Calculated properties

1. NbRh in Pmma: r²SCAN mean atomic volume 16 Å³/atom [lab value: volume 15.25 Å³/atom (diffraction)]
2. GeSe<sub>2</sub>Sn in R-3m: SevenNet-l3i5 (machine-learned potential) ΔE<sub>f</sub> -0.3 eV atom⁻¹
3. InMn<sub>2</sub>NaTe<sub>4</sub> in I-42m: GGA-PBEsol hole conductivity effective mass (directional harmonic mean) 1.384 m₀, maximum site-projected spin moment 4.433 μB
4. CoNiRu in P3m1, (0001) biaxial strain, ε = +2%: GGA-PBEsol (remark: doubtful) DOS within ~0.2 eV of E<sub>F</sub> 1.478 states/eV per atom, maximum site-projected spin moment 1.390 μB, elastic strain energy 15.22 meV/atom
5. aluminum monoxycarbide (Al<sub>2</sub>CO) in R3m: GGA-PBE ΔE<sub>f</sub> -1.1 eV atom⁻¹
6. 1T-hafnium diselenide, (0001) biaxial strain, ε<sub>∥</sub> = +3%, ε<sub>⊥</sub> = 0: HSE computed minimum direct band gap 2.009 eV [lab value: unstrained HfSe2 (1T, P-3m1): smallest direct gap 2.02 eV (reflectivity)]
7. Mo3SnS8 in P-6m2: GFN1-xTB (tight binding) (remark: doubtful: it relaxed to a cell whose proportions differ from the given one's by over 8%; without LO-TO splitting) highest-frequency Γ mode without LO–TO splitting 401 cm^-1
8. CdGe<sub>2</sub>MgO<sub>4</sub> in Pm, at the lattice parameters of MgCdSn<sub>2</sub>O<sub>4</sub>: HSE06@PBE computed bandgap energy 1.9 eV